{"formula": "ordered Ga0.75Al0.25As", "sg": "P3m1", "case": "+1.2% strain applied along the [0001] axis", "xc": "DFT (PBEsol)", "remark": "without LO-TO splitting", "ω_max(Γ) [cm⁻¹]": 358}
{"formula": "MoS2", "case": "sheet, +3% uniaxial strain along a shortest lattice vector, other dimensions held", "xc": "DFT (r2SCAN)", "ionization potential [eV]": 5.98}
{"formula": "VNbSiN", "sg": "R3m", "case": "at 4.5 GPa", "xc": "DFT (r2SCAN)", "cell length a [angstrom]": 2.954, "unit-cell edge length c [angstrom]": 19.47, "volumetric mass density [g/cm³]": 6.297, "average nearest-neighbor distance [angstrom]": 2.183, "d_min(V–first shell) [angstrom]": 1.964, "maximum first-shell V–neighbour separation r_max [angstrom]": 1.964}
{"formula": "InGa2Al3N6", "sg": "P3m1", "xc": "PBE0@PBE", "theoretical band gap Eg [eV]": 3.04}
{"formula": "Pb3MgNb2O9 (lead magnesium niobate)", "sg": "P-3m1", "xc": "HSE06@PBE", "theoretical band gap Eg [eV]": 4.11, "experimental value": "Pb3MgNb2O9 (alloy, Pm-3m): band gap = 3.41 eV (spectroscopic ellipsometry)"}
{"formula": "TaW3S4Se4", "sg": "P3m1", "case": "-1.5% strain applied along the [1-100] axis", "xc": "DFT-LDA", "average DOS within approximately ±0.4 eV of the Fermi level [states/eV per atom]": 0.199}
{"formula": "RbCuVN2", "sg": "P-4m2", "xc": "DFT (PBEsol)", "average DOS within approximately ±0.2 eV of the Fermi level [states/eV per atom]": 0.433, "spin polarisation of the electronic states near the Fermi level [%]": 39.69, "highest spin magnetic moment among all atomic sites [Bohr magnetons]": 0.839}
{"formula": "B4NP2As", "sg": "Amm2", "xc": "GFN1-xTB (tight binding)", "remark": "doubtful: the cell is unstable against strain in DFT", "Debye characteristic temperature from elastic data [K]": 878.4}